Simulation summary

When HfCrN2 (P-6m2) is calculated with DFT-PBEsol, the magnetic moment is 0.4 μB/atom.

When ZnSiSe3 (Cm) (at 1.5 GPa) is calculated with HSE06@PBE (remark: doubtful: the step to a band edge, which was taken from another method's bands, may not hold here), the calculated smallest valence-to-conduction band gap at the same k-point is 1.177 eV.

In the lab, Si3N4 (amorphous) shows a band gap of 5.0 eV (stoichiometric). We ran DFT-PBEsol on β-silicon nitride (initial space group P63/m) and found that its calculated VBM–CBM gap is 4.2 eV.

We ran DFT-r2SCAN on trimolybdenum phosphide (Mo3P) (#121) and found that its formation energy per atom is -0.4 eV atom⁻¹.

We ran DFT-PBE on SnGe7Si4 (#8) and found that its atomic volume is 24 Å³ per atom.

When ZnCdTe2 (#115) is calculated with PET-OMat-S (machine-learned potential), the atomic volume is 33 Å³ per atom.

As measured, Bi3La (Pm-3m) has a = 4.99 Å. When AuCu3-type Bi3La is calculated with DFT-PBEsol, the density ρ is 10.55 g/cm3, the mean distance to the closest neighbouring atom is 3.493 Å, the lattice parameter along the a axis is 4.940 Å and the La-site bond length averaged over the 12 nearest neighbours is 3.493 Å.

We ran DFT-PBE on tungsten(VI) oxide (WO3) (#1) ((001) biaxial strain, ε∥ = -2.25%, ε⊥ = 0) and found that its mean distance to the closest neighbouring atom is 1.825 Å, its shortest bond length from W to its first coordination sphere is 1.719 Å and its first-shell W bond distance (max.) is 2.020 Å.

We ran GFN1-xTB (tight binding) on Ni3PtSi4 (#6) (remark: doubtful: it relaxed to a cell whose proportions differ from the given one's by over 8%) and found that its atomic volume is 15 Å³ per atom.

We ran PET-OMat-S (machine-learned potential) on HgMgAg2As2S6 (#1) and found that its Voigt–Reuss–Hill shear modulus is 13.97 GPa, its VRH Young's modulus is 35.82 GPa, its Poisson's ratio (Hill) is 0.282, its longitudinal wave speed cL in a polycrystal is 3.134 km/s, its vt (polycrystal) is 1.728 km/s and its ΘD (elastic) is 201.2 K.

We ran rev-vdW-DF2 on Sc3B5N8 (Pmm2) and found that its atomic volume is 10 Å³ per atom.

We ran optB88-vdW on Zn2Mg5O7 (#166) and found that its me* is 0.33 mₑ.

When Pb3ZrTi2O9 (Cmmm) is calculated with r²SCAN+rVV10, the formation energy per atom is -2.6 eV atom⁻¹.

When RuTiO4 (#31) (uniaxial strain ∥ [001]: -2.25%, transverse dimensions constant) is calculated with MACE-MPA-0 (machine-learned potential), the E_strain is 4.485 meV/atom and the uniaxial normal stress (compression negative) is -5.760 GPa.

In the lab, unstrained PbS (halite, Fm-3m) shows an electron mass of 0.16 m_e (density-of-states). When PbS (Cmcm) (on the lattice of SnS) is calculated with r²SCAN+rVV10, the me* is 0.20 mₑ.

We ran DFT-PBE on Hf4CN3 (#47) (uniaxial strain ∥ [001]: +2.4%) (remark: doubtful) and found that its E_strain is 7.938 meV/atom.